With r2SCAN+D3(BJ), we obtain for rhombohedral Hf3ZrS8 [R-3m] (+1.2% uniaxial strain along [1-100]) a calculated min. direct gap of 1.247 eV.
Experiment gives unstrained BaZrO3 (Pm-3m) a Young's modulus of 240.5 GPa (polycrystal, 96% dense, 298 K). Experiment gives unstrained BaZrO3 (cubic perovskite, Pm-3m) a shear modulus of 103 GPa. Calculations on BaZrO3 [Pm-3m] (on the lattice of BaNpO3) with DFT (r2SCAN) yield a GH of 69.81 GPa, a modulus of elasticity (Hill average) of 164.2 GPa, a second-order elastic constant C11 of 166.0 GPa, a second-order elastic constant C12 of 43.87 GPa and a second-order elastic constant C44 of 76.33 GPa.
Calculations on rhombohedral LiSc2BiO6 [R3] (-0.75% biaxial strain in the (0001) plane) with AM05 yield a directionally averaged hole effective mass (harmonic mean) of 2.004 m_e.
Calculations on tetragonal YInCu2O2Se2 [P4mm] with MACE-MPA-0 (machine-learned potential) (remark: without LO-TO splitting) yield a top zone-centre optical mode of 472 cm⁻¹.